Simulation summary

Mg2Ir3Sb, (10-10) film, about 8 Å thick (on the ordered crystal's own axes), with In for the outermost Mg by DFT (LDA) -> density of electronic states g(E) within roughly 0.2 eV on either side of the Fermi level 0.387 states/eV per atom
Ba2 Bi2 S1 Sr2 [No. 139] by r2SCAN+SOC -> enthalpy of formation -1.50 eV/atom
S3 Se1 Zn4 [No. 8] by DFT-PBEsol -> average volume per atom 20.0 A^3/atom
Al1 Ga8 Ni6 [No. 148] by hybrid DFT (HSE06) (remark: doubtful: it includes the strain energy of another functional's geometry) -> enthalpy of formation -0.50 eV/atom
Ba4 Ga6 Pb1 Pt4 Sn1 [No. 1] by DFT-PBEsol -> enthalpy of formation -0.70 eV/atom
Al4 As1 P1 Sb2 [No. 38] by WC -> enthalpy of formation -0.30 eV/atom
Ca2 N2 Sr1 [No. 164] by hybrid DFT (HSE06) -> average volume per atom 18.5 A^3/atom
Co1 In1 Sb1 [No. 216], neutral In_Co, 24-site supercell by DFT (r2SCAN) -> average outward displacement of the defect's nearest neighbors 0.208 Å, largest displacement of a host atom 0.225 Å
In2 La1 Mg1 Pd4(11-20) surface [No. 166], 9.1 Å slab by DFT (r2SCAN) -> density of electronic states g(E) within roughly 0.2 eV on either side of the Fermi level 0.510 states/eV per atom
MgCd2Se3 [P-3m1], (10-10) surface, 10.3 Å film by hybrid DFT (HSE06) -> average nearest-neighbor distance ⟨dNN⟩ 2.610 Å, slab thickness between the outermost nuclei 8.974 Å, min. internuclear distance 2.537 Å
Fe4 Ni5(010) surface [No. 71], 17.6 Å slab by DFT-PBEsol -> calculated electronic band gap 0.00 eV
In2 O1 Ti6 [No. 225] by DFT-PBEsol -> bulk elastic modulus 138 GPa
rock salt RbBr, S_Br, 1 out of 16 by DFT-PBEsol -> total magnetic moment per cell 1 μB, maximum local spin moment 0.792 μB
Te2 Zr1(100) surface [No. 12], 9.5 Å slab by hybrid DFT (HSE06) -> density of electronic states g(E) within roughly 0.2 eV on either side of the Fermi level 0.331 states/eV per atom
Al1 B1 Ba1 F2 O3 [No. 176], neutral Va_O, 48-site supercell by DFT (LDA) -> calculated largest energy gap near the Fermi level 4.192 eV, calculated energy gap between occupied and unoccupied states 4.192 eV; vs measured: undoped Al1 B1 Ba1 F2 O3 (P-62c): optical gap 7.52 eV (UV absorption edge)
Cu2 Hg1 In2 S5 [No. 8] by DFT-PBEsol -> minimum optical phonon frequency ω_min at the Γ point (imaginary modes negative) 30.08 1/cm